Simulation summary

We ran DFT (r2SCAN) on zirconium nitride [P6_3/mmc] and found that its r2SCAN electron-phonon resistivity at 300 K in the lowest-resistivity direction is 18.28 μΩ·cm, its ρ_max/ρ_min over crystal directions in r2SCAN is 2.56, its phonon-limited resistivity at 77 K from the Ziman formula (r2SCAN) is 2.08 μΩ·cm, its temperature coefficient of the phonon-limited resistivity at 300 K in r2SCAN is 0.459 % per K, its Drude momentum relaxation time at T = 300 K calculated with r²SCAN is 29.4 fs and its plasma energy ħω_p (r2SCAN) is 2.33 eV. As measured, ZrN (Fm-3m) has a plasma energy of 8.08 eV (film, Drude-Lorentz fit to a published dielectric function). When Zr3B4S [P6_3/mmc] is calculated with DFT (r2SCAN), the r2SCAN electron-phonon resistivity at 300 K in the lowest-resistivity direction is 8.90 μΩ·cm. We ran DFT (r2SCAN) on actinium dihydride [Fm-3m] and found that its r2SCAN electron-phonon resistivity at 300 K in the lowest-resistivity direction is 19.97 μΩ·cm, its ρ_max/ρ_min over crystal directions in r2SCAN is 1.00, its phonon-limited resistivity at 77 K from the Ziman formula (r2SCAN) is 3.86 μΩ·cm, its temperature coefficient of the phonon-limited resistivity at 300 K in r2SCAN is 0.399 % per K, its Drude momentum relaxation time at T = 300 K calculated with r²SCAN is 14.8 fs and its plasma energy ħω_p (r2SCAN) is 4.07 eV. We ran DFT (r2SCAN) on Al8Ni6MgTb2Si [Cmmm] and found that its r2SCAN electron-phonon resistivity at 300 K in the lowest-resistivity direction is 7.29 μΩ·cm, its ρ_max/ρ_min over crystal directions in r2SCAN is 2.90, its phonon-limited resistivity at 77 K from the Ziman formula (r2SCAN) is 1.53 μΩ·cm, its temperature coefficient of the phonon-limited resistivity at 300 K in r2SCAN is 0.386 % per K, its Drude momentum relaxation time at T = 300 K calculated with r²SCAN is 22.5 fs and its plasma energy ħω_p (r2SCAN) is 4.12 eV. We ran DFT (r2SCAN) on Be5Ni3 [Im-3m] and found that its r2SCAN electron-phonon resistivity at 300 K in the lowest-resistivity direction is 9.58 μΩ·cm, its ρ_max/ρ_min over crystal directions in r2SCAN is 1.00, its resistivity due to phonon scattering at 77 K, calculated with Ziman's formula is 0.93 μΩ·cm, its temperature coefficient of the phonon-limited resistivity at 300 K in r2SCAN is 0.435 % per K, its Drude momentum relaxation time at T = 300 K calculated with r²SCAN is 13.7 fs and its plasma energy ħω_p (r2SCAN) is 6.11 eV. We ran DFT (r2SCAN) on NbTi4N4 [I4/m] and found that its r2SCAN electron-phonon resistivity at 300 K in the lowest-resistivity direction is 32.24 μΩ·cm, its ρ_max/ρ_min over crystal directions in r2SCAN is 2.02, its phonon-limited resistivity at 77 K from the Ziman formula (r2SCAN) is 2.81 μΩ·cm, its temperature coefficient of the phonon-limited resistivity at 300 K in r2SCAN is 0.451 % per K, its Drude momentum relaxation time at T = 300 K calculated with r²SCAN is 9.1 fs and its plasma energy ħω_p (r2SCAN) is 3.73 eV. When Tc3Mo2V3 [Pmmm] is calculated with DFT (r2SCAN), the r2SCAN electron-phonon resistivity at 300 K in the lowest-resistivity direction is 7.30 μΩ·cm, the ρ_max/ρ_min over crystal directions in r2SCAN is 1.20, the phonon-limited resistivity at 77 K from the Ziman formula (r2SCAN) is 0.76 μΩ·cm, the temperature coefficient of the phonon-limited resistivity at 300 K in r2SCAN is 0.390 % per K, the Drude momentum relaxation time at T = 300 K calculated with r²SCAN is 21.1 fs and the plasma energy ħω_p (r2SCAN) is 5.47 eV. We ran DFT (r2SCAN) on Al3Cu2Ac [P6/mmm] and found that its r2SCAN electron-phonon resistivity at 300 K in the lowest-resistivity direction is 14.25 μΩ·cm, its ρ_max/ρ_min over crystal directions in r2SCAN is 1.04, its phonon-limited resistivity at 77 K from the Ziman formula (r2SCAN) is 2.30 μΩ·cm, its temperature coefficient of the phonon-limited resistivity at 300 K in r2SCAN is 0.369 % per K, its τ_Drude(300 K) is 14.8 fs and its plasma energy ħω_p (r2SCAN) is 4.75 eV.